Computed values

At the GGA-PBEsol level, Ba2PI in P-3m1 shows a lowest Γ-point phonon frequency excluding acoustic modes (imaginary reported as negative) of 51.11 cm⁻¹, a one-third of the trace of the high-frequency dielectric tensor of 6.194 and an isotropically averaged refractive index n(λ → ∞) of 2.489.
At the HSE level, PtNi5Sn2 in I4/mmm (remark: doubtful: it includes the strain energy of another functional's geometry) shows a ΔE_f of -0.24 eV/atom.
At the r²SCAN+rVV10 level, SiH in P-3m1 shows a lattice parameter a of 3.865 Å, a c-axis lattice parameter of 4.961 Å, a D_calc of 1.506 g cm⁻³ and an average distance from each atom to its closest neighbor of 1.490 Å. In experiments on it, a = 3.83, c = 5.4 Å (diffraction).
According to r²SCAN, WPd2 in I4/mmm has a DOS near E_F (about ±0.2 eV) of 0.650 states/eV per atom, a ⟨v_F⟩ of 1.978 10⁵ m/s, a directionally averaged bare plasma frequency of 2.027 eV, an in-plane Drude plasma frequency of 2.015 eV, a bare c-axis plasma frequency ω_p,c of 2.049 eV and a c-axis resistivity–mean free path product of 27.69 10⁻¹⁶ Ω m².
At the DD-RSH-CAM level, OsAsSe in P2_1/c shows a calculated E_g^dir of 1.862 eV.
According to DFT-LDA, Sb3ScSe2S2Te2 in Cm has a conduction-band effective mass of 0.24 m₀.
According to HSE, PbTiSe3 in P4mm has a mean atomic volume of 28.6 Å^3/atom.
According to LDA (VWN), LiGeP in P3m1 has a conduction-band effective mass of 0.36 m₀.
According to GGA-PBEsol, Sn4GeTe5 in I4 has an incompressibility of 44 GPa. Experimentally, Sn0.8Ge0.2Te (alloy, Fm-3m) has a bulk modulus of 36.89 GPa (diamond-anvil synchrotron X-ray diffraction at room temperature).
According to PBEsol+U, Ti3S in R-3c has a mean atomic volume of 17.6 Å^3/atom.
According to GGA-PBEsol, La2Pd2GeAs in P-6m2 has a mean atomic volume of 22.0 Å^3/atom.
At the PET-OMat-S (machine-learned potential) level, L12 MnNi3 (-2% uniaxial strain along [110]) (remark: without LO-TO splitting) shows a highest optical phonon frequency at Γ of 297 cm⁻¹.